Calculated properties

* Ca2SiN2Cl2 (C2/m), at 2 GPa: GGA-PBE lattice parameter a 10.67 Å, cell length b 3.886 Å, lattice constant c 6.689 Å, mass density 2.533 g cm⁻³, mean nearest-neighbor separation 2.159 Å, average of the 3 shortest interatomic distances from the Ca site 2.382 Å
* AuBO2 (P3m1): r²SCAN lattice parameter a 2.728 Å, lattice constant c 6.127 Å, mass density 10.09 g cm⁻³, mean nearest-neighbor separation 1.656 Å
* InAl2GaPAs3 (Pm), +1% biaxial strain in the (001) plane: GGA-PBEsol lattice parameter a 5.753 Å, cell length b 4.079 Å, lattice constant c 8.065 Å, mass density 4.337 g cm⁻³, mean nearest-neighbor separation 2.442 Å, shortest P nearest-neighbour distance 2.369 Å
* Gd4Ir6RhGe6 (Im-3m): PBE+U lattice parameter a 8.477 Å
* beta-Ga2Se3 (Cc): GGA-PBE lattice parameter a 6.812 Å, cell length b 11.99 Å, lattice constant c 6.775 Å, mass density 4.769 g cm⁻³, mean nearest-neighbor separation 2.425 Å, β (conventional cell) 108.6 degrees; vs experimental value: a = 6.661, b = 11.652, c = 6.649 Å (X-ray powder diffraction, on the paper's own axes)
* cobalt aluminide (R-3m): GGA-PBEsol lattice parameter a 2.682 Å, lattice constant c 11.51 Å, mass density 5.967 g cm⁻³, mean nearest-neighbor separation 2.466 Å; vs experimental value: CoAl (cubic, Pm-3m): density 6.04 g/cm³ (theoretical density)
* Ru2GeSi (P21), at 3 GPa: GGA-PBEsol lattice parameter a 4.734 Å, cell length b 4.741 Å, lattice constant c 4.748 Å, mass density 9.438 g cm⁻³, mean nearest-neighbor separation 2.407 Å, shortest Si nearest-neighbour distance 2.389 Å
* Ta3NbC4 (Pmmm), +0.75% uniaxial strain along [001]: GGA-PBE lattice parameter a 3.161 Å, cell length b 4.460 Å, lattice constant c 6.389 Å, mass density 12.60 g cm⁻³, mean nearest-neighbor separation 2.230 Å, shortest Ta nearest-neighbour distance 2.230 Å